NbZr2TiN4 (P4/mmm, tetragonal) was studied in r2SCAN (remark: without LO-TO splitting), where its maximum zone-center phonon frequency (no LO-TO splitting) equals 548 1/cm. Within PBE, AlB2-type VB2 (P6/mmm, hexagonal) (at 15 GPa) is found to have a second-order elastic constant C13 of 168.9 GPa, a second-order elastic constant C33 of 566.2 GPa, a second-order elastic constant C44 of 266.6 GPa, a VRH Poisson's ratio of 0.183, a vL (polycrystal) of 11.50 km/s and a polycrystalline shear wave velocity of 7.163 km/s. Within PBEsol, Hf2TiC3 (P-3m1) is found to have a calculated Eg of 0.00 eV. Within PET-OMAD-S (machine-learned potential), NbTaC2 (P4/nmm, tetragonal) is found to have an enthalpy of formation of -0.66 eV/atom. Within PBEsol, AlIn3Sb4 (P-43m, cubic) is found to have a vL (polycrystal) of 3.701 km/s, a polycrystalline shear wave velocity of 2.018 km/s and a Debye temperature from elastic constants of 208.5 K. Within PBEsol, zinc-blende SiGe (-0.5% biaxial strain in the (001) plane) is found to have a VRH Poisson's ratio of 0.219, a vL (polycrystal) of 6.359 km/s, a polycrystalline shear wave velocity of 3.814 km/s and a Debye temperature from elastic constants of 454.7 K. Within PET-OMat-S (machine-learned potential), TaVC (P3m1, trigonal) is found to have an enthalpy of formation of -0.53 eV/atom. Within WC, rock-salt PbSe (Fm-3m, cubic) (+1.5% biaxial strain in the (001) plane) is found to have an E_strain of 5.353 meV/atom and a mean in-plane normal stress in the tension-positive convention of 2.038 GPa. Within SCAN, NaNCO (R3m) is found to have a reciprocal of the direction-averaged inverse hole effective mass of 2.282 m0. Within PBEsol, face-centered cubic Au is found to have a mean atomic volume of 17.0 Å^3/atom. When it is measured, the volume is 16.88 Å³/atom (293 K, diffraction). Within PBEsol, AlB2-type HfB2 is found to have a mean atomic volume of 9.7 Å^3/atom. As measured, it has a volume of 9.90 Å³/atom (diffraction). Within PBEsol, TiNbN2 (P-6m2, hexagonal) is found to have an enthalpy of formation of -1.46 eV/atom.